DFT results

Formula, Symmetry, experimental value, Theory, Result
Gd2Cu2In, P4/mbm, -, r2SCAN, bulk modulus 75 GPa
C2N2Se2, P2_12_12, -, r2SCAN+D4, magnetic moment 0.0 μB/atom
AcRuP, P63/mmc, -, r2SCAN+rVV10, volume 22 Å³/atom
SrAlSi2, P-3m1, -, r2SCAN, density 3.09 g/cm³; energy above competing phases 14 meV/atom; cohesive energy 4.05 eV/atom; states at Fermi level 0.16 per eV per atom
CsTaTe3, P6_3/mmc, -, r2SCAN, volume 37 Å³/atom
TlSrFe4O7, R3m, -, r2SCAN, energy above competing phases 73 meV/atom
Cu2WCl6, P2_1/c, -, r2SCAN, density 4.28 g/cm³; energy above competing phases 31 meV/atom; cohesive energy 3.44 eV/atom
NaNi3F12, P-1, -, r2SCAN+U, volume 12 Å³/atom
Ba(ClO3)2, Fdd2, -, r2SCAN, volume 17 Å³/atom
CsCl-type TiFe, -, volume 13.18 Å³/atom (diffraction), r2SCAN, volume 13 Å³/atom
K2Fe4O7, P-31m, -, r2SCAN+U+rVV10, magnetic moment 0.0 μB/atom
glaserite-type K3Na(SeO4)2, P-3m1, volume 16.29 Å³/atom (diffraction), HSE06, volume 16 Å³/atom
ordered Ba0.5Sr0.5At2, Pm, -, r2SCAN+rVV10, density 6.14 g/cm³; energy above competing phases 22 meV/atom
Li3Zn2B2O5(BO3), Cm, -, r2SCAN, energy above competing phases 38 meV/atom
PtAuF6, Cmcm, -, r2SCAN, volume 15 Å³/atom
LiCuPO4, I-4, -, vdW-DF3-opt2, volume 12 Å³/atom